KInTe2 (I4/mcm): calculated and measured properties

### Lattice constant c
| source | value | notes |
|---|---|---|
| r2SCAN | 7.391 Å | calculated |
| HSE06 | 7.386 Å | calculated |
| PBEsol | 7.274 Å | calculated |
| PBE | 7.426 Å | calculated |
| experiment | 7.39 Å | - |

### Lattice constant a
| source | value | notes |
|---|---|---|
| PBE | 8.796 Å | calculated |
| PBEsol | 8.561 Å | calculated |
| HSE06 | 8.756 Å | calculated |
| r2SCAN | 8.733 Å | calculated |
| experiment | 8.598 Å | 296 K, diffraction |
| experiment | 8.52 Å | - |

### Volume
| source | value | notes |
|---|---|---|
| HSE06 | 35.44 Å³/atom | calculated |
| r2SCAN | 35.21 Å³/atom | calculated |
| PBE+D3(BJ) | 33.48 Å³/atom | calculated |
| PBE | 36.08 Å³/atom | calculated |
| HSE06+D3 | 31.72 Å³/atom | calculated |
| r2SCAN+SOC | 35.22 Å³/atom | calculated |
| PBEsol | 33.31 Å³/atom | calculated |
| r2SCAN+rVV10 | 33.91 Å³/atom | calculated |
| PET-MAD-S 1.6 (machine-learned potential) | 35.04 Å³/atom | calculated |
| AM05 | 34.94 Å³/atom | calculated |
| HSEsol | 33.5 Å³/atom | calculated |
| LDA | 31.39 Å³/atom | calculated |
| PBEsol+D3(BJ) | 30.62 Å³/atom | calculated |
| the RPA on the volume (on PBEsol's orbitals) | 33.74 Å³/atom | calculated |
| experiment | 33.78 Å³/atom | 296 K, diffraction |
| experiment | 33.53 Å³/atom | diffraction |